DFT results

MgMnMo2O8 in P2 was studied in PBEsol+DMFT, where its largest long-lived d-shell local moment in the paramagnetic state equals 4.769 μB and its largest instantaneous d-shell magnetic moment equals 4.795 μB.
Within r2SCAN, Co3Ni7 in Amm2, #38 (uniaxial ε_[100] = +2%, ε⊥ = 0) is found to have a total magnetic moment per atom of 1.05 Bohr magnetons per atom.
Mn4GaGe3 in R3, #146 (+3.6% biaxial strain in (10-10), no Poisson relaxation) was studied in PBEsol, where its total magnetic moment per atom equals 1.00 Bohr magnetons per atom.
WSe2 in P-6m2 (at 4 GPa) was studied in GFN1-xTB (tight binding), where its calculated minimum direct band gap equals 1.843 eV. As measured, WSe2 (P63/mmc) at ambient pressure has a smallest direct gap of 1.62 eV (spectroscopic ellipsometry).